{"formula": "SnPb2I6", "sg": "C2/m", "xc": "LDA (VWN)", "hole mass (harmonic mean over directions) [m_e]": 1.264}
{"formula": "AgAl5", "sg": "Pmmm", "xc": "AM05", "density of states within about 0.2 eV of the Fermi level [states/eV per atom]": 0.377}
{"formula": "SnCdPb2Te4", "sg": "R3m", "xc": "DFT (r2SCAN)", "lowest optical phonon at the zone centre (negative if imaginary) [cm⁻¹]": 24.97}
{"formula": "nickelous oxide", "sg": "R-3m", "case": "uniaxial strain ∥ [11-20]: -2.25%", "xc": "DFT-PBEsol", "computed band gap [eV]": 0.69, "observed": "unstrained NiO (R-3m): band gap = 4.0 eV (powder, O K-edge x-ray emission and absorption)"}
{"formula": "La6GaFeO2", "sg": "Fm-3m", "xc": "DFT-PBEsol", "remark": "not the ground state", "density [g/cm³]": 6.881, "mean distance to the nearest neighbour [Å]": 2.667, "lattice constant a [Å]": 9.853, "mean distance from Ga to its 12 nearest neighbours [Å]": 3.484, "mean distance from Fe to its 12 nearest neighbours [Å]": 3.484}
{"formula": "NiV", "sg": "P21/m", "case": "uniaxial strain ∥ [010]: +0.8%", "xc": "r2SCAN+rVV10", "density of states within about 0.2 eV of the Fermi level [states/eV per atom]": 1.160, "mean Fermi velocity [10⁵ m/s]": 2.585, "energy relative to the unstrained cell [meV/atom]": 0.778, "uniaxial stress, positive in tension [GPa]": 2.601}
{"formula": "Zr4MoAl3", "sg": "I4/mmm", "xc": "DFT-PBEsol", "remark": "doubtful: it relaxed to a cell whose proportions differ from the given one's by over 8%", "elastic constant C33 [GPa]": 136.9, "elastic constant C44 [GPa]": 92.39, "Poisson's ratio (Hill average)": 0.338, "longitudinal speed of sound in a polycrystal [km/s]": 5.477, "transverse speed of sound in a polycrystal [km/s]": 2.709, "elastic Debye temperature [K]": 341.6}
{"formula": "KAsF4", "sg": "C2", "case": "+0.75% equibiaxial strain in (001)", "xc": "DFT (r2SCAN)", "energy relative to the unstrained cell [meV/atom]": 0.184, "mean in-plane stress, positive in tension [GPa]": 0.229}
{"formula": "Y3TiN4", "sg": "Pm", "xc": "DFT-PBEsol", "density of states within about 0.2 eV of the Fermi level [states/eV per atom]": 0.331, "shear modulus (Hill average) [GPa]": 46.80, "Young's modulus (Hill average) [GPa]": 126.2, "Poisson's ratio (Hill average)": 0.349, "longitudinal speed of sound in a polycrystal [km/s]": 6.341, "transverse speed of sound in a polycrystal [km/s]": 3.057}
{"formula": "SnZn2SrSi", "sg": "I4mm", "case": "using the SrZn2GaSi cell parameters", "xc": "hybrid DFT (HSE06)", "computed band gap [eV]": 0.00}
{"formula": "SnMgSe2", "sg": "R-3m", "xc": "DFT (LDA)", "remark": "doubtful: it includes the strain energy of another functional's geometry", "energy of formation [eV per atom]": -0.79}
{"formula": "Al4Ga3P6Sb", "sg": "R3m", "xc": "GFN1-xTB (tight binding)", "volume [Å³ per atom]": 22.4}